First-principles data

α-zirconium / DFT-PBEsol (remark: without LO-TO splitting) / highest zone-center phonon frequency 160 cm⁻¹
Ti4Cr2AlSn (R-3m) / SevenNet-l3i5 (machine-learned potential) (remark: without LO-TO splitting) / highest zone-center phonon frequency 350 cm⁻¹
trigonal ordered Sc0.5In0.5N (P-3m1, trigonal) / DFT-PBEsol (remark: without LO-TO splitting) / highest zone-center phonon frequency 622 cm⁻¹
tetragonal ordered Mg0.5Cd0.5Te (P4/mmm, tetragonal) / DFT (r2SCAN) (remark: without LO-TO splitting) / highest zone-center phonon frequency 140 cm⁻¹
orthorhombic BaCeNCl3 (Ima2, orthorhombic) / PET-OMat-S (machine-learned potential) (remark: without LO-TO splitting) / highest zone-center phonon frequency 608 cm⁻¹
tetragonal Mn6ZnAlC2 (P4/mmm, tetragonal) / MACE-MPA-0 (machine-learned potential) (remark: without LO-TO splitting) / highest zone-center phonon frequency 611 cm⁻¹
monoclinic ordered Ge0.375Si0.625 (Cm, monoclinic), uniaxial ε_[100] = +1.5%, ε_⊥ = 0 / PET-OMat-S (machine-learned potential) (remark: without LO-TO splitting) / highest zone-center phonon frequency 474 cm⁻¹
molybdenum(IV) sulfide (MoS2), free-standing 2D crystal, biaxially strained in plane by +1.6% / DFT-PBE (remark: without LO-TO splitting) / highest zone-center phonon frequency 454 cm⁻¹
cubic lithium zinc phosphide (LiZnP) (F-43m, cubic) / PBEsol+D3 (remark: without LO-TO splitting) / highest zone-center phonon frequency 392 cm⁻¹ [experiment: highest zone-centre phonon 363 cm⁻¹ (Raman scattering)]
wurtzite CdS (P63mc), +6.75% shear strain between [11-20] and [0001] / Stillinger-Weber (force field) (remark: without LO-TO splitting) / highest zone-center phonon frequency 387 cm⁻¹ [experiment: CdS (F-43m): highest zone-centre phonon 246 cm⁻¹ (film, 4.1 nm, 100 K, in situ resonant Raman)]
trigonal ordered In0.5Ga0.5N (P3m1, trigonal), +1% (10-10) biaxial strain / PET-MAD-S 1.6 (machine-learned potential) (remark: without LO-TO splitting) / highest zone-center phonon frequency 646 cm⁻¹
orthorhombic ordered HgS0.2Se0.4Te0.4 (Imm2, orthorhombic) / PET-OMAD-S+D3(BJ) (machine-learned potential) (remark: without LO-TO splitting) / highest zone-center phonon frequency 237 cm⁻¹